Simulation summary

* In₂BAs₃ in P3m1, no. 156, Cd_{In} center (site 4 of 4), 1 in 16: DFT-r2SCAN lattice constant a 4.006 Å, lattice constant c 20.18 Å, mean distance from the doped site to its 4 nearest neighbours 2.569 Å, change in volume per atom -0.610 %
* KCu₄S₃ (potassium copper sulfide) in P4/mmm, no. 123: DFT-r2SCAN lattice constant a 3.853 Å, lattice constant c 9.314 Å; vs measured: a = 3.899 Å
* TiSnSe4 in P-1, Hf substituting for Sn, 1 in 4: r2SCAN+D3(BJ) lattice constant a 3.687 Å, lattice constant b 6.470 Å, lattice constant c 12.71 Å, mean distance from the doped site to its 6 nearest neighbours 2.660 Å, change in volume per atom -0.150 %
* Ag₂MnGeS₄ in I4̄, no. 82, As_{S} center, 1 in 16: DFT-r2SCAN lattice constant a 5.734 Å, lattice constant c 10.79 Å, mean distance from the doped site to its 4 nearest neighbours 2.486 Å, change in volume per atom 0.410 %
* Fe2Co2PtNi in P3m1: DFT-r2SCAN lattice constant a 4.064 Å, lattice constant c 5.056 Å
* intermetallic La₂Ru₃Fe in R3̄m, no. 166: DFT-PBEsol lattice constant a 5.456 Å, lattice constant c 12.45 Å
* intermetallic MoAl₁₂ in Im3̄, no. 204, Co_{Al} center, 8.33% Co: DFT-PBEsol lattice constant a 7.432 Å, mean distance from the doped site to its 11 nearest neighbours 2.700 Å, change in volume per atom -4.111 %
* RbInPo in Cmcm, no. 63: DFT-r2SCAN lattice constant a 4.655 Å, lattice constant b 19.59 Å, lattice constant c 5.549 Å, density 5.373 g/cm³, mean distance to the nearest neighbour 3.254 Å, shortest distance between two atoms 2.980 Å
* intermetallic Mg₃Ag₃Zn₂ in Immm, no. 71: DFT-r2SCAN lattice constant a 3.327 Å, lattice constant b 4.513 Å, lattice constant c 18.23 Å, density 6.399 g/cm³, mean distance to the nearest neighbour 2.743 Å, shortest distance between two atoms 2.681 Å
* YCuIn in P-62m: DFT-r2SCAN lattice constant a 7.431 Å, lattice constant c 3.946 Å, density 7.055 g/cm³, mean distance to the nearest neighbour 2.836 Å, mean distance from In to its 12 nearest neighbours 3.104 Å
* Sc₈As₃PSe₄ in R3̄m, no. 166, S_{Se} center (site 1 of 2), 1 in 8: DFT-r2SCAN lattice constant a 7.676 Å, lattice constant c 18.94 Å, mean distance from the doped site to its 6 nearest neighbours 2.763 Å, change in volume per atom -0.773 %
* Ba₂CaMoO₆ (barium calcium molybdenum oxide) in C2/m, no. 12, F_{O} center (4-fold site), 1 in 18: DFT-r2SCAN lattice constant a 10.30 Å, lattice constant b 5.945 Å, lattice constant c 5.926 Å, mean distance from the doped site to its nearest neighbour 2.236 Å, change in volume per atom 0.578 %
* In₄Ga₃As₃Sb₄ in P1, no. 1, P_{As} center (next to 4 In), 1 in 6: DFT-r2SCAN lattice constant a 4.362 Å, lattice constant b 9.763 Å, lattice constant c 10.66 Å, mean distance from the doped site to its 4 nearest neighbours 2.583 Å, change in volume per atom -0.750 %
* Ta₅GaB₂ (tantalum gallium boride) in Fmmm, no. 69, C_{B} center, 1 in 8: DFT-r2SCAN lattice constant a 8.861 Å, lattice constant b 8.831 Å, lattice constant c 11.61 Å, mean distance from the doped site to its nearest neighbour 2.330 Å, change in volume per atom -0.500 %
* PdNi₂Ge₂ (palladium nickel germanide) in P1, no. 1, Au_{Pd} center (12-fold site), 1 in 6: DFT-r2SCAN lattice constant a 3.685 Å, lattice constant b 5.292 Å, lattice constant c 6.950 Å, mean distance from the doped site to its 12 nearest neighbours 2.779 Å, change in volume per atom 0.887 %
* LaCoO3 in Pnma: DFT-r2SCAN lattice constant a 5.355 Å, lattice constant b 7.599 Å, lattice constant c 5.422 Å, density 7.401 g/cm³, mean distance to the nearest neighbour 2.022 Å, shortest distance between two atoms 1.928 Å; vs measured: LaCoO3 (perovskite, R-3c): density 7.3 g/cm³ (from unit-cell volume)
* Ag2TeI4 in I4/m, As substituting for Te, 1 in 4: DFT-HSE06 lattice constant a 8.269 Å, lattice constant c 7.865 Å, mean distance from the doped site to its 4 nearest neighbours 2.859 Å, change in volume per atom -0.579 %
* In₈P₃As₅ in Cm, no. 8, Pb_{In} center (site 6 of 6), 1 in 16: DFT-r2SCAN lattice constant a 14.86 Å, lattice constant b 8.570 Å, lattice constant c 7.423 Å, mean distance from the doped site to its 4 nearest neighbours 2.742 Å, change in volume per atom 1.572 %
* intermetallic LaAg₅ in P6/mmm, no. 191, Mg_{Ag} center (6-fold site), 1 in 30: DFT-r2SCAN lattice constant a 5.619 Å, lattice constant c 4.677 Å, mean distance from the doped site to its 6 nearest neighbours 2.848 Å, change in volume per atom 0.353 %
* ScTe (scandium telluride) in P6₃/mmc, no. 194, N_{Te} center (site 2 of 2), 1 in 16: DFT-r2SCAN lattice constant a 4.076 Å, lattice constant c 13.71 Å, mean distance from the doped site to its 6 nearest neighbours 2.392 Å, change in volume per atom -2.910 %
* KCrO₂ (potassium chromium oxide) in P6₃/mmc, no. 194: DFT-HSE06 (remark: not the ground state) lattice constant a 3.052 Å, lattice constant c 11.88 Å, density 4.264 g/cm³, mean distance to the nearest neighbour 2.182 Å, shortest distance between two atoms 2.029 Å
* intermetallic Ca₂Ag₄Al₅ in Fmmm, no. 69: DFT-r2SCAN lattice constant a 5.468 Å, lattice constant b 9.456 Å, lattice constant c 17.24 Å
* TaVSi (tantalum vanadium silicide) in P6̄2m, no. 189: DFT-r2SCAN lattice constant a 6.691 Å, lattice constant c 3.405 Å
* intermetallic Ir₂Ga in P2/m, no. 10, Pd_{Ir} center (next to 6 Ga and 7 Ir), 1 in 16: DFT-r2SCAN lattice constant a 4.632 Å, lattice constant b 2.803 Å, lattice constant c 6.573 Å, mean distance from the doped site to its 13 nearest neighbours 2.780 Å, change in volume per atom 0.189 %
* intermetallic NbRhNi in Amm2, no. 38, Ti_{Nb} center (next to 2 Nb, 4 Ni and 6 Rh), 8.33% Ti: DFT-r2SCAN lattice constant a 3.885 Å, lattice constant b 3.581 Å, lattice constant c 12.04 Å, mean distance from the doped site to its 12 nearest neighbours 2.719 Å, change in volume per atom -0.513 %
* TiSe2O6 in R3, Sc substituting for Ti, 1 in 4: r2SCAN+D3(BJ) lattice constant a 4.953 Å, mean distance from the doped site to its 6 nearest neighbours 2.098 Å, change in volume per atom 0.629 %
* Hf₃MnN (hafnium manganese nitride) in Cmcm, no. 63: DFT-r2SCAN lattice constant a 3.260 Å, lattice constant b 11.20 Å, lattice constant c 8.497 Å, density 12.94 g/cm³, mean distance to the nearest neighbour 2.325 Å, shortest distance between two atoms 2.230 Å
* In3Al2As2Sb3 in R3m: DFT-r2SCAN lattice constant a 4.386 Å, lattice constant c 54.18 Å
* Al₂TaNbO₈ (aluminum tantalum niobium oxide) in Cm, no. 8: DFT-r2SCAN lattice constant a 12.14 Å, lattice constant b 3.773 Å, lattice constant c 6.471 Å, β of the conventional cell 107.7 °
* intermetallic HfVMn₄ in F4̄3m, no. 216, Zr_{Hf} center, 1 in 4: DFT-PBEsol lattice constant a 6.704 Å, mean distance from the doped site to its 16 nearest neighbours 2.819 Å, change in volume per atom 0.264 %
* intermetallic BaAg₄ in Fmmm, no. 69: DFT-PBEsol lattice constant a 6.468 Å, lattice constant b 6.471 Å, lattice constant c 11.38 Å, density 7.935 g/cm³, mean distance to the nearest neighbour 2.866 Å, mean distance from Ba to its 16 nearest neighbours 3.575 Å
* Ir₂Si (iridium silicide) in Pnma, no. 62, Ni_{Si} center, 1 in 8: DFT-r2SCAN lattice constant a 5.245 Å, lattice constant b 4.000 Å, lattice constant c 7.655 Å, mean distance from the doped site to its 7 nearest neighbours 2.515 Å, change in volume per atom -0.470 %